First-principles data

Task: estimate the PET-OMat-S (machine-learned potential) result for orthorhombic Ti₅Nb in Amm2.
Answer: heat of formation 0.05 eV atom⁻¹

Q: What does HSE06 give for wolframite-type GaTaO4 in P2/c (+2% biaxial strain in the (010) plane)?
A: The calculated band gap is 4.96 eV.
In experiments on unstrained GaTaO4 (P2/c), the band gap is 4.61 eV (powder, diffuse reflectance).

Q: What does HLE17 give for tetragonal BaSrCa₂S₈ in P422?
A: The electron effective mass is 0.65 m0.

Q: What does r2SCAN+rVV10 give for triclinic C₅₂H₄₆Se₄ in P1̄?
A: The average volume per atom is 11.1 Å³ per atom.

Task: estimate the r2SCAN result for rhombohedral SrPd₄O₈ in R3̄m (+3% (0001) biaxial strain, out-of-plane dimension fixed) (remark: doubtful: the average over energy may be far from the value at the Fermi level itself, and can even change the other way).
Answer: DOS within ~0.4 eV of EF 0.720 states/eV per atom

Task: estimate the r2SCAN result for monoclinic Zn₂SSe in Cm (under uniaxial strain of -0.5% in the [100] direction).
Answer: electron effective mass 0.16 m0

Task: estimate the r2SCAN+rVV10 result for monoclinic SnReS₄ in C2/m.
Answer: mean distance d_avg of the 3 nearest atoms from the S site 2.501 Å

Task: estimate the r2SCAN result for orthorhombic Y₂S₃ in Fddd (-1% equibiaxial strain in (001)).
Answer: hole effective mass (harmonic mean over directions) 0.783 m0, strain energy per atom 1.856 meV/atom and avg. in-plane stress (+ = tension) -1.088 GPa

Q: What does HISS give for tetragonal CBrN in I4mm (under 4 GPa pressure)?
A: The calculated band gap is 5.88 eV.

Q: What does r2SCAN give for tetragonal SrCaMgIn₇ in P4̄m2?
A: The mean NN distance is 3.007 Å, the lattice parameter along the a axis is 4.744 Å, the c-axis length is 24.90 Å and the average first-shell bond length around the In site is 2.915 Å.

Task: estimate the PBEsol result for BiSbTe2Se2 in Cm (at 1 GPa) (remark: doubtful: the cells may differ in a second way, such as a distortion that only some of them made, so their differences needn't come from the stated change).
Answer: average volume per atom 29.5 Å³ per atom

Q: What does G0W0+BSE give for PbZrO3 in Amm2?
A: The n_BSE(589 nm) is 2.549.
Measurements on PbZrO3 (Pbam) find a refractive index of 2.2 (at 589 nm, greatest principal value).

Task: estimate the PBEsol+DMFT result for D019 WCo₃ (+1.6% equibiaxial strain in (101̄0)).
Answer: calculated band gap 0.00 eV

Q: What does PBEsol give for rhombohedral CdS in R3m (under uniaxial strain of +3% in the [11̄00] direction)?
A: The average volume per atom is 25.0 Å³ per atom.
When unstrained CdS (F-43m) is measured, the volume is 24.81 Å³/atom (diffraction).

Q: What does r2SCAN give for Ta3Nb2Ni in Cmmm?
A: The D_calc is 13.01 g cm⁻³, the mean NN distance is 2.723 Å, the lattice parameter along the a axis is 4.564 Å, the b-axis lattice constant is 13.30 Å, the c-axis length is 3.310 Å and the mean distance d_avg of the 14 nearest atoms from the Nb site is 2.990 Å.

Q: What does r2SCAN give for Na3ClI2 in Imm2?
A: The average volume per atom is 38.3 Å³ per atom.

Task: estimate the PBEsol result for tetragonal Ru₂Co₂Ag in I4mm (remark: without LO-TO splitting).
Answer: ω_max(Γ) 278 cm^-1

Q: What does MACE-MPA-0+D3(BJ) (machine-learned potential) give for orthorhombic SeO₂ in Pmc2₁ (-0.75% equibiaxial strain in (100))?
A: The strain energy per atom is 0.247 meV/atom and the avg. in-plane stress (+ = tension) is -0.369 GPa.

Task: estimate the r2SCAN result for monoclinic Fe₂Co₇Pt₃ in Cm (-3% (001) biaxial strain, out-of-plane dimension fixed).
Answer: DOS within ~0.4 eV of EF 0.782 states/eV per atom, spin polarization near the Fermi level -64.65 % and largest local spin magnetic moment μ_spin 2.910 Bohr magnetons

Task: estimate the HSE06 result for Fe7AlN2 in P4/mmm.
Answer: total magnetic moment per atom 1.75 μB/atom

Q: What does HSE06 give for hexagonal ReCo₃ in P6₃/mmc (remark: doubtful)?
A: The heat of formation is 0.28 eV atom⁻¹.

Q: What does PBEsol give for an atomically thin sheet of OsReO₆?
A: The DOS within ~0.2 eV of EF is 0.416 states/eV per atom, the spin polarization near the Fermi level is 8.64 % and the largest local spin magnetic moment μ_spin is 0.551 Bohr magnetons.

Q: What does SevenNet-l3i5 (machine-learned potential) give for monoclinic Sc₃Zn₂Si₄ in C2/m?
A: The minimum optical phonon frequency ω_min at the Γ point (imaginary modes negative) is 68.30 cm^-1.

Q: What does PBEsol give for antiperovskite Sr3SnO in Pm-3m?
A: The longitudinal wave speed cL in a polycrystal is 4.492 km/s, the polycrystalline shear wave velocity is 2.790 km/s and the Debye temperature from elastic constants is 307.0 K.

Q: What does r2SCAN give for cubic Rb₃CrTe₄ in I4̄3m (-1.5% equibiaxial strain in (001))?
A: The total magnetic moment per atom is 0.12 μB/atom.

Task: estimate the PBEsol result for YC in P63/mmc.
Answer: DOS within ~0.2 eV of EF 1.044 states/eV per atom, ⟨vF⟩ 3.035 10⁵ m/s and relative energy vs. the Cmcm polymorph 378.1 meV/atom

Q: What does GLLB-SC give for monoclinic B₆As₅Sb in Cm (+2% equibiaxial strain in (001))?
A: The electron effective mass is 0.30 m0.

Q: What does BEEF-vdW give for tetragonal NbCoAl₅ in P4/mmm?
A: The average volume per atom is 15.5 Å³ per atom.

Task: estimate the r2SCAN result for orthorhombic Ni₂CuAl in Pmmn.
Answer: calculated band gap 0.00 eV

Task: estimate the r2SCAN+D3(BJ)-ATM result for orthorhombic C₂H₆IBi in Pbca.
Answer: average volume per atom 15.2 Å³ per atom

Task: estimate the PBEsol result for HfTi3O8 in Immm (+1.6% uniaxial strain along [100]).
Answer: hole effective mass (harmonic mean over directions) 2.096 m0, strain energy per atom 3.231 meV/atom and uniaxial stress σ (positive in tension) 5.907 GPa

Q: What does HSE06 give for rhombohedral SnB₂VO₆ in R3̄ (under uniaxial strain of -0.8% in the [0001] direction) (remark: doubtful: the k-points may have missed a band edge, or a crossing of bands)?
A: The calculated band gap is 2.15 eV.